Cu2CoO3 (#59); r2SCAN+U+rVV10; maximum local moment m_max: 2.55 Bohr magnetons; saturation magnetic polarisation J_s: 0.00 T; energetic preference for ferromagnetism over the lowest-lying alternative ordering: -93 meV per magnetic atom
ordered PNBr2.5Cl0.5 (#2); r2SCAN+D4; heat of formation: -0.34 eV atom⁻¹
cotunnite-type zirconium oxide, compare: structure; PBEsol against the same structure; PBEsol energy relative to the lower-energy structure in its trial report: 68 meV atom⁻¹
orthorhombic perovskite sodium nickel trifluoride; r2SCAN+rVV10; volumetric mass density: 4.17 g/cm3; E_hull (compound itself excluded from the hull): -25 meV atom⁻¹; cohesive energy: 4.34 eV atom⁻¹
zirconium(II) bromide (#160); r2SCAN+rVV10; volumetric mass density: 5.59 g/cm3; cohesive energy: 4.50 eV atom⁻¹; vs experimental value: ZrBr2 (phase not stated): density 5 g/cm³
lithium metaborate (#9); DD-RSH-CAM; calculated bandgap: 12.55 eV; vs experimental value: LiBO2 (P21/c): optical gap 7.56 eV (vacuum-UV transmission cutoff)
Na3TlCl4 (#221); DD-RSH-CAM with spin-orbit coupling; calculated excess of the smallest direct bandgap over the fundamental bandgap at the DD-RSH-CAM level: 0.00 eV
tin(II) sulfide (#129); rev-vdW-DF2; total magnetic moment per atom: 0.00 μB/atom
cobalt monoselenide (#194); PBEsol; heat of formation: -0.21 eV atom⁻¹; vs experimental value: formation enthalpy -14.6 kcal/mol, or -0.317 eV/atom (298 K)
RbVCl3 (#221); r2SCAN+U; G-modulus: 23 GPa; Young's modulus: 58 GPa
Y12Ni5Ga2 (Imm2); r2SCAN; total magnetic moment per atom: 0.05 μB/atom
LiScSi (#216); diffusion Monte Carlo on cohesion (with LDA's fixed nodes); diffusion Monte Carlo cohesive energy: 3.69 eV atom⁻¹